Computed values

InGaN2 (space group Pmc21); HSE06; volume 13.3 Å³ per atom
SrCu₅P₂ (space group Immm); r2SCAN; volume 15.0 Å³ per atom
Sr3V2O8 (space group R-3m); r2SCANh; volume 14.0 Å³ per atom [observed: volume 14.10 Å³/atom (diffraction)]
Sr3Bi2O (space group Cmcm); r2SCAN+rVV10; volume 30.5 Å³ per atom
Hg5Te4S (space group R3m); HSE06+D3; volume 31.7 Å³ per atom
Y₈InS₄ (space group I4/m); r2SCAN; volume 25.5 Å³ per atom
Cs₂KCuF₆ (space group Fm3̄m); r2SCAN+U; volume 17.9 Å³ per atom
Zn₂Ga₂Ti₂O₉ (space group C2/m), spin-restricted; r2SCAN+U; volume 10.9 Å³ per atom
ordered HgTe₀.₈₇₅Se₀.₁₂₅ (space group F4̄3m); r2SCAN+rVV10; volume 34.1 Å³ per atom
ScVO3 (space group Ibca); r2SCAN+U; volume 11.1 Å³ per atom
Ca₂Pd₆As₅ (space group I4/mmm); r2SCAN; volume 18.4 Å³ per atom
In₂BiSb (space group I4̄2d); r2SCAN+rVV10; volume 36.2 Å³ per atom
Tl₂Sc₃Te₆ (space group C2/m); r2SCAN+rVV10; volume 32.6 Å³ per atom
Fe₈Co₂Ga (space group C2/m); r2SCAN; volume 11.7 Å³ per atom
Ca2FePdO6 (space group P21/c); r2SCAN+U; volume 11.2 Å³ per atom
CaMnO3 (space group Pnma); r2SCAN+U; volume 10.3 Å³ per atom